According to r2SCAN+U, InCr(BO3)2 (R-3) has a Curie temperature of 13 K, a mean field temperature of 21 K, a Curie Weiss temperature of 21 K, a magnon bandwidth of 5.3 meV, a spin wave stiffness of 8.5 meV Å² and an exchange stiffness of 0.11 pJ/m.
According to r2SCAN+rVV10, AsPO$_4$ (P2$_1$/m) has a volume of 13 Å³ per atom. Experiment gives AsPO4 (Pnma) a volume of 12.71 Å³/atom (diffraction).
According to r²SCAN, Lu$_2$NS (P6$_3$/mmc) has an interband ε2 (3 eV) of 4.5 and an interband ε2 (5 eV) of 4.2.
At the r²SCAN level, the Ti-W-Pd compound Ti$_2$WPd (P4/mmm) shows a mean Bader basin volume (Ti) of 10.1 Å³, a mean Bader basin volume (W) of 21.6 Å³ and a mean Bader basin volume (Pd) of 21.0 Å³.
At the r²SCAN level, the Fe-Ni-Rh-Ga compound FeNiRh$_4$Ga$_2$ (P4/mmm) shows an absorption of a small sphere in water (400 to 700 nm) of 12 μm²/μm³ and an absorption of a small sphere in water (700 to 1350 nm) of 3.3 μm²/μm³.
According to r²SCAN, Zr3RhZn2 (P4/mmm) has a field gradient Vzz (Rh) of -6.63 ×10²¹ V/m², a field gradient's asymmetry (Rh) of 0.00, a field gradient Vzz (Zn) of 0.73 ×10²¹ V/m², a field gradient's asymmetry (Zn) of 0.00, a quadrupole coupling size (Zn) of 2.16 MHz and a highest NQR line (Zn) of 0.647 MHz.
At the r²SCAN level, CsPdF3 (Pm-3m) shows an electron effective mass of 1.80 electron masses.
At the r2SCAN+rVV10 level, thallium mercury tin bromide (Tl$_2$HgSnBr$_4$) (C2/m) shows an electron mass (along b) of 0.30 m_e, an electron mass (at 13° from the normal to the bc plane) of 0.32 m_e and an electron mass (at 13° from c) of 0.39 m_e.
At the r2SCAN+rVV10 level, C$_{14}$H$_{14}$O$_2$S$_2$ (P$\bar{1}$) shows an elastic constant (C44) of 7.8 GPa, an elastic constant (C55) of 11.1 GPa, an elastic constant (C66) of 7.0 GPa, an elastic constant (C14) of 4.6 GPa, an elastic constant (C15) of 3.1 GPa and an elastic constant (C16) of 4.0 GPa.
According to r²SCAN, strontium zinc manganese selenide (SrZnMnSe$_3$) (Cmcm) has an electron effective mass of 0.76 electron masses.
According to HSE06, Mg$_2$NH (I4$_1$/amd) has a calculated band gap of 3.7 eV.
At the r2SCAN + spin-orbit coupling level, Ca$_2$SbBr (C2/c) shows a valence spin splitting of 0.00 meV, a valence spin splitting coefficient α of 0.00 eV Å, a conduction spin splitting of 0.00 meV and a conduction spin splitting coefficient α of 0.00 eV Å.